Compound  Symmetry  System  Method  Remark  VBM depth below vacuum [eV]  expt.
AlBiO₃  -  (001)-oriented film, with a thickness of about 10 Å, orientation given in the ordered crystal's own axes  DFT-HSE06  -  6.53  -
cubic Ba₂CaO₆W(110) surface  -  8.9 Å thick film  DFT-r2SCAN  -  5.44  -
beta-HNSr(010) surface  -  9.7 Å thick film  DFT-HSE06  -  3.24  -
Mo₃S₅Te  -  Se atom occupying a S lattice site (SeS) (site 3 of 5) in a sheet, 1 out of 15  DFT-PBEsol  doubtful  5.33  -
HfO₂(010) surface  Pmn2₁  10.2 Å thick film  DFT-PBEsol  -  7.93  -
C₃CoN₃Sr₃(0001) surface  P6₃/m  8.0 Å thick film  N12-SX  -  2.09  -
BaCuSeF  P4/nmm  (100) surface, 4.2 Å film  DFT (LDA)  -  3.96  BaCuSeF (P4/nmm): ionisation energy = 5.17 eV (film, XPS/UPS)
CdPb₂SeTe₂(110) surface  C2/m  12.5 Å thick film  TPSS  -  4.78  -
Ba₂Se₃(010) surface  Cmc2₁  4.4 Å thick film  DFT-PBEsol  -  4.75  -
CN₂Zn(10-10) surface  R-3m  9.3 Å thick film  DFT-r2SCAN  -  5.11  -
Re2SSeTe2  P-1  sheet, 3 layers  DFT (LDA)  -  5.07  -
CdCl₂SSn  Cmcm  nanosheet, 1 ML  DFT (LDA)  -  6.39  -